Computed values

| compound | space group | functional | remark | theoretical band gap [eV] | observed |
|---|---|---|---|---|---|
| Ag2Al2TeSe3 | C2 | GW (G0W0@r2SCAN) | - | 2.5 | - |
| Ce₂PH₂I | P-3m1, trigonal | HSE06 | - | 1.7 | - |
| Hf2ZrNi4P4 | Pm | r2SCAN | - | 0.0 | - |
| Li₂Mn₂Cl₇ | C2/m, monoclinic | r2SCAN+U+rVV10 | - | 0.6 | - |
| Sr₄MgRh₃O₁₂ | Im-3m, cubic | HSE06 | - | 0.0 | - |
| MnAlF₅ | C2/c, monoclinic | r2SCAN+U | - | 5.0 | - |
| C2H2CdClN3 | C2/c | HSE06 | - | 5.0 | - |
| Li₃Sc₃TiS₈ | R-3m, rhombohedral | r2SCAN | - | 1.2 | - |
| RbKSnS₃ | P-1, triclinic | r2SCAN+rVV10 | - | 2.8 | - |
| NiPd₂Cu₆ | C2/m, monoclinic | r2SCAN | - | 0.0 | - |
| HfZrRh₂Cu₂In₂ | P-4m2, tetragonal | r2SCAN | - | 0.0 | - |
| Tl₃MoBr₂Cl₆ | P-1, triclinic | r2SCAN+U+rVV10 | - | 1.2 | - |
| RbTl₂CuCl₅ | I4/mcm, tetragonal | HSE06 | - | 0.1 | - |
| PdTe | Fm-3m, cubic | HSE06 | - | 0.0 | PdTe (P63/mmc): band gap = 0 eV (a metal, no gap) |
| K₂AuTlO | P2₁/m, monoclinic | HSE06 | - | 0.4 | - |
| Sr₂ZnNbO₆ | R-3, rhombohedral | r2SCAN | - | 0.0 | - |
| Mg₃Zn₂In₂ | C2/m, monoclinic | r2SCAN | - | 0.0 | - |
| NdGaGe2O7 | P21/c | HSE06 | 4f levels left out | 5.0 | - |
| CuCoF₆ | C2/m, monoclinic | HSE06 | - | 3.4 | - |
| Cs₂Cu₂PaSe₄ | C2/m, monoclinic | HSE06 | - | 1.7 | - |
| C₄H₁₂ClP | P6₃mc, hexagonal | r2SCAN+rVV10 | - | 5.3 | - |
| Ca2PtPuO6 | C2/m | HSE06 | - | 1.6 | - |
| K3Mn4F12 | Im-3m | HSE06 | - | 0.0 | - |
| Pd₃V₂S₈ | Pbam, orthorhombic | r2SCAN | - | 0.5 | - |